Crystal & Symmetry & Case & Functional & Remark & Result & observed \\
\hline
monoclinic V$_2$OsO$_6$ & P2$_1$ & - & r²SCAN & - & formation energy from the elements -2.12 eV atom⁻¹ & - \\
trigonal AuRbC$_8$ & P3m1 & - & r2SCAN+rVV10 & - & ρ$_{calc}$ 3.91 g/cc; E$_{compound}$ − E$_{competing}$ phases 106 meV per atom; crystal binding energy relative to isolated atoms 6.59 eV atom⁻¹; Fermi-level density of states 0.01 per eV per atom & - \\
OsSiSe & Pmn21 & no spin & r²SCAN & - & average volume per atom 16.7 Å³/atom & - \\
tetragonal TiZnCu$_2$S$_4$ & I-4 & - & HSE06 & - & calculated band gap E$_g$ 2.34 eV & - \\
arsenopyrite-type FeAsTe & - & - & r²SCAN & - & formation energy from the elements -0.12 eV atom⁻¹ & - \\
orthorhombic Co$_5$Y & Cmmm & - & r²SCAN & - & average volume per atom 13.9 Å³/atom & Co5Y (P6/mmm): volume 13.88 Å³/atom (diffraction) \\
trigonal Eu$_2$CaCl$_6$ & P-3 & - & r²SCAN & - & calculated E$_g$^dir 1.50 eV & - \\
orthorhombic Mn$_2$VH$_6$ & Immm & - & r²SCAN & - & formation energy from the elements -0.12 eV atom⁻¹ & - \\
pyrochlore Hf$_2$Gd$_2$O$_7$ & - & - & r²SCAN & - & average volume per atom 13.3 Å³/atom & - \\
KMnF6 & C2/m & - & r2SCAN+U & - & ρ$_{calc}$ 3.13 g/cc; E$_{compound}$ − E$_{competing}$ phases 52 meV per atom & - \\
rhombohedral BaRa$_2$PoO$_6$ & R-3 & - & HSE06 & - & calculated E$_g$^dir 3.71 eV; ρ$_{calc}$ 8.02 g/cc & - \\
tetragonal NiGd$_2$Sb$_4$ & P-4m2 & - & r2SCAN+rVV10 & - & magnetic moment 0.00 μB/atom & - \\
orthorhombic CrMnO$_4$ & Cmmm & - & r²SCAN & - & average volume per atom 9.3 Å³/atom & CrMnO4 (Cmcm): volume 12.84 Å³/atom (298 K, diffraction) \\
trigonal FeSmN$_2$ & P3$_1$21 & - & r²SCAN & 4f moments left out & largest local moment 2.93 Bohr magnetons; magnetization 0.00 T; energy advantage of parallel spin alignment over the best alternative arrangement -706 meV per magnetic atom & - \\
tetragonal CoNiO$_2$ & P4/mmm & - & r²SCAN & - & ρ$_{calc}$ 6.71 g/cc; E$_{compound}$ − E$_{competing}$ phases 74 meV per atom; crystal binding energy relative to isolated atoms 4.88 eV atom⁻¹ & - \\
rhombohedral CrLiS$_2$ & R3m & - & r2SCAN+rVV10 & - & ρ$_{calc}$ 2.99 g/cc; E$_{compound}$ − E$_{competing}$ phases 56 meV per atom; crystal binding energy relative to isolated atoms 4.13 eV atom⁻¹ & CrLiS2 (ordered NiAs type, P-3m1): density 3.26 g/cm³ (X-ray density, X-ray diffraction) \\